1. IrNi₆Ag [P4/mmm, tetragonal]: HSE12 magnetic moment per atom 0.83 Bohr magnetons per atom
2. wurtzite MgTe [P63mc], +3.6% shear strain between [1-100] and [11-20]: TASK theoretical band gap 4.70 eV [measured: unstrained MgTe (β, wurtzite, P63mc): band gap 3.49 eV (direct)]
3. MnFe3Pt12 [Im-3m]: MACE-MPA-0 (machine-learned potential) (remark: not the ground state; without LO-TO splitting) top zone-centre optical mode 196 1/cm
4. CsGdSeS [P2/m, monoclinic]: PBEsol unit cell dimension a 7.200 angstrom, lattice parameter b 4.158 angstrom, unit-cell parameter c 8.448 angstrom, mass per unit volume 5.496 g/cc, nearest-neighbor distance averaged over all atoms 2.975 angstrom, conventional-cell β 106.5 deg
5. LiBiO₂ [P2₁/m, monoclinic]: PBEsol+U+D3 theoretical band gap 2.04 eV
6. SnSi₇C₂ [Cm, monoclinic]: r²SCAN density of states within about 0.2 eV of the Fermi energy 0.029 states/eV per atom
7. NaLaRuH₆ [F4̄3m, cubic]: PBEsol bulk modulus B 63 GPa
8. open-framework silicon (Si24): N12 cell volume per atom 20.6 Å³ per atom [measured: Si (Fd-3m): volume 20.02 Å³/atom (298 K, diffraction)]
9. La3Pd2Ge4 [C2/m], -1% uniaxial strain along [010]: r²SCAN theoretical band gap 0.00 eV
10. AuAg2In4 [C2/m]: r²SCAN bulk modulus B 66 GPa
11. ZrRuSi [Pnma, orthorhombic]: SOGGA cell volume per atom 15.7 Å³ per atom [measured: ZrRuSi (P-62m): volume 15.78 Å³/atom (diffraction)]
12. Nb₄TiC₄ [I4/m, tetragonal]: PBEsol enthalpy of formation -0.73 eV per atom